With PW91, we obtain for SrMnPb₂ (space group I4/mmm) (remark: not the ground state) a theoretical band gap of 0.00 eV.
With r2SCAN+D4, we obtain for rock-salt CaO (space group Fm-3m) (at 0.5 GPa) a theoretical band gap of 4.20 eV. In experiments on CaO (Fm-3m) at ambient pressure, the band gap is 7.0 eV.
Calculations on LiBiTeO₆ (space group Imma) with HSE06 yield a theoretical band gap of 1.62 eV.
Calculations on Sb₄S₄BrI₃ (space group Pm) (+1% axial strain along [001] at fixed cross-section) with HSE06@PBE (remark: doubtful: the step to a band edge, which was taken from another method's bands, may not hold here) yield a theoretical band gap of 2.22 eV.
With PBE, we obtain for IrPt (space group C2/m) (at a pressure of 8 GPa) a theoretical band gap of 0.00 eV.
With HSE06@PBE, we obtain for Sr₂CaWO₆ (space group Fm3̄m) (at a pressure of 2 GPa) a theoretical band gap of 4.68 eV. In experiments on Sr2CaWO6 (P21/c) at ambient pressure, the optical gap is 3.6 eV (at room temperature, from the onset of optical absorption).
With HSE06@PBE, we obtain for LiInSeTe (space group I2₁2₁2₁) (+1.5% (001) biaxial strain) a theoretical band gap of 2.12 eV.
With GW (G0W0@PBEsol), we obtain for ZrSiC2 (space group P63mc) (+2% biaxial strain in the (0001) plane) a theoretical band gap of 1.25 eV.
Calculations on CdI2-type HfSe₂ with PBEsol0 yield a theoretical band gap of 1.66 eV. In the lab, it shows a band gap of 1.1 eV.
Calculations on NaLiB₂O₄ (space group I4̄) (at a pressure of 6 GPa) with HSE06@PBE yield a theoretical band gap of 8.94 eV.
Calculations on theta-Al₂O₃ ((001) plane strained biaxially by +3%, remaining dimensions unchanged) with PBEsol yield a theoretical band gap of 4.04 eV. In the lab, unstrained Al2O3 (θ, C2/m) shows a band gap of 7.4 eV.
Calculations on t-HfO₂ (at a pressure of 4 GPa) with HSE06@PBE yield a theoretical band gap of 6.42 eV. In experiments on HfO2 (phase not stated) at ambient pressure, the band gap is 5.8 eV (approximate).
Calculations on CoCuGa₂ (space group Pmn2₁) with PBE yield a theoretical band gap of 0.00 eV.
With HSE06@PBE, we obtain for Ba₂ZrPbO₆ (space group Fm3̄m) (+2% (111) biaxial strain) a theoretical band gap of 3.71 eV.
With r2SCAN+D4, we obtain for Li2Br3 (space group R-3c) (at 4 GPa) a theoretical band gap of 0.00 eV.
With LDA, we obtain for Sn₂Ge₅S₇ (space group C2/m) (using the Sn₂Ge₅Se₇ cell parameters) a theoretical band gap of 0.00 eV.